Calculated properties

rhombohedral C1 O1 S1 (R3m, rhombohedral), at 1.5 gigapascals | HSE06+BSE | E_B of the lowest-lying direct exciton: 3.396 eV | lowest bright exciton energy: 5.006 eV | real part of the complex refractive index at 589 nm with excitonic effects: 1.866 [lab value: C1 O1 S1 (R3m): refractive index 1.574 (film, at 670 nm, 50 K, two-angle laser interferometry)]
SrCaS2 (R-3m), +3% biaxial strain in the (10-10) plane | HSE06+BSE | E_B of the lowest-lying direct exciton: 0.399 eV | lowest bright exciton energy: 3.623 eV | real part of the complex refractive index at 589 nm with excitonic effects: 2.346
antifluorite Rb2Se (Fm-3m) | HSE06+BSE | E_B of the lowest-lying direct exciton: 0.610 eV | lowest bright exciton energy: 2.379 eV
MgIn2Cl4 (C2/m) | HSE06+BSE | E_B of the lowest-lying direct exciton: 0.740 eV | lowest bright exciton energy: 2.654 eV | real part of the complex refractive index at 589 nm with excitonic effects: 2.521